BaCaGa$_{4}$O$_{8}$ [Imm2, No. 44] was studied in DD-RSH-CAM with spin-orbit coupling, where its calculated band-gap energy equals 6.79 eV.

Within DFT-r2SCAN, the (210) face of CsSrH$_{3}$ [Pm$\bar{3}$m, No. 221] is found to have a surface energy σ of 0.41 J m-2.

Within DFT-HSE06, Tl$_{2}$Te$_{3}$O$_{7}$ [P$\bar{1}$, No. 2] is found to have a calculated band-gap energy of 3.66 eV.

Within r2SCAN+U+rVV10, Magnéli phase V$_{5}$O$_{9}$ is found to have a bulk modulus B$_{0}$ of 201 GPa.

Vanadium incorporated on the indium sublattice in CdIn$_{2}$SiAs$_{4}$ [I$\bar{4}$2m, No. 121] was studied in r2SCAN+rVV10, against HSE06's band edges, where its E$_{C}$ − E$_{D}$ equals 0.90 eV and its depth of the defect's deepest level from the nearer band edge equals 0.07 eV.

Within r2SCAN+rVV10, AgIn$_{4}$AlSe$_{8}$ [P$\bar{4}$2m, No. 111] is found to have a donor level depth E$_{C}$ − E$_{D}$ (hydrogenic model) of 19.9 meV, an orbit radius of a donor electron in the hydrogenic model of 34.2 angstrom and a static dielectric constant for point-charge screening of 10.6.

Within DFT-r2SCAN, Y10C3Sb4 [I4/mmm] is found to have a bulk modulus B$_{0}$ of 79 GPa.

langasite-type Ba$_{3}$Ga$_{3}$TaSi$_{2}$O$_{14}$ was studied in DFT-r2SCAN, where its formation enthalpy equals -2.91 eV atom⁻¹.

The (101) face of Li$_{2}$BaAs [P4/nmm, No. 129] was studied in r2SCAN+rVV10, where its surface energy σ equals 0.64 J m-2.

The (130) face of BaCuScS$_{3}$ [Cmcm, No. 63] was studied in r2SCAN+rVV10, where its surface energy σ equals 0.61 J m-2.

Within DFT-r2SCAN, BaZnO$_{2}$ [P3$_{1}$21, No. 152] is found to have a DOS effective mass of electrons m$_{de}$ of 0.40 m₀, a m*$_{DOS}$,h of 4.79 m₀, a minimum interband spacing to the next-higher band over near-edge electron states of 1.45 eV, an effective electron mass m$_{n}$* in the direction of lowest mass of 0.38 m₀, an electron effective mass in the heaviest direction of 0.42 m₀ and an energy separation between the CBM and the opposite-spin conduction band edge of 0.00 eV.

Within HSEsol, Sc3MoN4 [I-43m] is found to have a magnetic moment per atom of 0.00 μ_B/atom.

InS [P6$_{3}$/mmc, No. 194] was studied in r2SCAN+rVV10, where its density equals 4.61 g/cm^3, its E$_{hull}$ (compound itself excluded from the hull) equals 14 meV per atom and its cohesion energy equals 3.54 eV atom⁻¹. When InS (orthorhombic, Pnnm) is measured, the density is 5.2 g/cm³ (298 K).

Ba2Mg6Ge3 [P-62m] was studied in DFT-r2SCAN, where its density equals 3.66 g/cm^3, its E$_{hull}$ (compound itself excluded from the hull) equals 49 meV per atom, its cohesion energy equals 2.76 eV atom⁻¹ and its electronic density of states at the Fermi level N(E$_{F}$) equals 0.37 per eV per atom.

Within r2SCAN+U ΔSCF, TlLaP$_{2}$S$_{6}$ [P2$_{1}$/c, No. 14] is found to have a Stokes shift energy of trivalent cerium of 0.52 eV.

Zn2ScSbO6 [R3] was studied in DFT-HSE06, where its calculated band-gap energy equals 4.56 eV.

Within r2SCAN+rVV10, KSrTa2O6 [P4/mmm] is found to have a mean atomic volume of 12.8 Å³ per atom.

AuInSe2 [I-42m] was studied in DFT-r2SCAN, where its shear elastic modulus equals 9 GPa and its modulus of elasticity equals 23 GPa.

NiAs-type PtSn [P6$_{3}$/mmc, No. 194] was studied in r2SCAN+rVV10, where its density equals 12.99 g/cm^3, its cohesion energy equals 5.41 eV atom⁻¹ and its electronic density of states at the Fermi level N(E$_{F}$) equals 0.337 per eV per atom. As measured, it has a density of 13.18 g/cm³ (niggliite, nickeline group).

$\mathrm{Na_{i}}$ in BaZrTe$_{3}$ [Pnma, No. 62] was studied in r2SCAN, against HSE06's band edges, where its E$_{C}$ − E$_{D}$ equals 0.05 eV and its depth of the defect's deepest level from the nearer band edge equals 0.05 eV.

Ba$_{2}$ZnTeO$_{6}$ [Fm$\bar{3}$m, No. 225] was studied in DFT-HSE06, where its calculated min. direct gap equals 2.67 eV.

Within r2SCAN+rVV10, Ca$_{2}$(Se$_{2}$O$_{5}$)(SeO$_{3}$) [P$\bar{1}$, No. 2] is found to have a density of 3.89 g/cm^3, an E$_{hull}$ (compound itself excluded from the hull) of -7 meV per atom and a cohesion energy of 4.52 eV atom⁻¹.

antiperovskite MgNi$_{3}$C was studied in DFT-PBEsol, where its bulk modulus B$_{0}$ equals 194 GPa. Experimentally, MgNi3C (Pm-3m) has a bulk modulus of 156.9 GPa (powder, synchrotron XRD in a diamond anvil cell to 32 GPa).

Sc$_{4}$SeS$_{4}$ [Cm, No. 8] was studied in r2SCAN+rVV10, where its formation enthalpy equals -2.17 eV atom⁻¹.

Within DFT-r2SCAN, the (001) face of La$_{9}$As$_{5}$O$_{5}$ [P4/n, No. 85] is found to have a r2SCAN energy change on adsorption of H$_{2}$ without dissociation of -0.07 eV.

The (111) face of MoPt$_{3}$ [Pm$\bar{3}$m, No. 221] was studied in the study of adsorption in BEEF-vdW (on RPBE's structures), where its Bayesian error estimate σ for the adsorption energy of hydrogen (BEEF-vdW) equals 0.13 eV, its Bayesian error estimate σ for the adsorption energy of oxygen (BEEF-vdW) equals 0.27 eV and its BEEF-vdW ensemble uncertainty in the adsorption energy difference between H and O equals 0.38 eV.

Sn$_{2}$O$_{3}$ [R$\bar{3}$, No. 148] was studied in DFT-HSE06, where its calculated min. direct gap equals 3.50 eV.

FeGa [R-3m] was studied in DFT-r2SCAN, where its mean atomic volume equals 13.3 Å³ per atom. In the lab, it shows a volume of 13.33 Å³/atom (diffraction).

Within r2SCAN+rVV10, ZrRh$_{3}$B [Pm$\bar{3}$m, No. 221] is found to have a bulk modulus B$_{0}$ of 242 GPa.

Within the study of adsorption in HSE06 (starting from r2SCAN's structures), the (110) surface plane of LiNiSbO₄ [P4₁22] (slab: large) is found to have an OH adsorption energy (HSE06) of 0.69 eV.

Sr$_{3}$N$_{2}$ [Ia$\bar{3}$, No. 206] was studied in r2SCAN+rVV10, where its density equals 4.25 g/cm^3, its E$_{hull}$ (compound itself excluded from the hull) equals 14 meV per atom and its cohesion energy equals 3.80 eV atom⁻¹.

$\mathrm{Ga_{i}}$ in wurtzite SiC was studied in the study of a defect (r2SCAN, against HSE06's band edges), where its formation energy of the defect with the Fermi level at mid-gap, under growth conditions that favour it equals 9.02 eV and its formation energy of the interstitial with the Fermi level at midgap, referenced to the pure element equals 9.02 eV.